SiCH2Cl3 (P21/c): theory against experiment

Volume
- lab: 19.73 Å³/atom (205 K, diffraction)
- calculated, r²SCAN+rVV10: 18.76 Å³/atom